First-principles data

Task: estimate the r2SCAN+rVV10 result for the (001) surface of K2NiF4-type Ba2RuO4 (I4/mmm).
Answer: vacuum work function 1.82 eV

Q: What does r2SCAN give for cubic Na$_{3}$SbS$_{4}$ (sodium tetrathioantimonate) (I-43m, no. 217)?
A: The volume per atom is 23.1 A^3/atom.
Measurements on Na3SbS4 (P-421c) find a volume of 23.39 Å³/atom (diffraction).

Task: estimate the VASP (PBEsol) with Borisov's relation result for 0.15% Y-doped Al with 200 nm grains and Σ5(310) GBs.
Answer: host-metal activation energy in the covered boundary 1.30 eV, residual solute concentration in the matrix 0.086 at%, ΔE$_{seg}$ -1.34 eV and log₁₀(τ/h) 3.61

Task: estimate the r2SCAN result for Ra2AlNbO6 (Fm-3m).
Answer: crystallographic density D$_{x}$ 8.35 g cm⁻³, energy above the convex hull of competing phases 85 meV/atom and cohesive energy E$_{c}$ 6.06 eV per atom

Task: estimate the r2SCAN result for tetragonal YVSi (P4/nmm, no. 129).
Answer: crystallographic density D$_{x}$ 4.89 g cm⁻³, energy above the convex hull of competing phases 42 meV/atom, cohesive energy E$_{c}$ 5.12 eV per atom and density of states at the Fermi level 0.41 per eV per atom

Task: estimate the r2SCAN+rVV10 result for tetragonal LaAgTe$_{2}$ (P-42$_{1}$m, no. 113).
Answer: E$_{f}$ -1.15 eV per atom

Q: What does r2SCAN give for tetragonal Hf$_{4}$IrTl (P4/mmm, no. 123)?
A: The calculated bandgap is 0.00 eV.

Task: estimate the r2SCAN+rVV10 result for tetragonal SrRh$_{2}$Sb$_{2}$ (I4/mmm, no. 139).
Answer: E$_{f}$ -0.74 eV per atom

Task: estimate the r2SCAN result for tetragonal Na$_{2}$BaV$_{4}$N$_{8}$ (I4/mmm, no. 139).
Answer: calculated direct gap E$_{g}$^dir 0.10 eV

Task: estimate the r2SCAN, with faces that a learned potential relaxed and DFT didn't result for orthorhombic LaTi$_{3}$SnSb$_{3}$ (Fmmm, no. 69).
Answer: nanoparticle formation energy ΔE$_{f}$ at a size of 5 nm, using slab models relaxed only with a machine-learned interatomic potential -0.527 eV per atom

Task: estimate the r2SCAN result for orthorhombic UPt (Cmcm, no. 63).
Answer: E$_{f}$ -0.84 eV per atom

Q: What does our DFT code (PBEsol) give for InP: the InP(110) surface with 2 O and 4 H added, and 1 P removed, structure 5af27c?
A: The energy relative to the starting structure is 0.32 eV.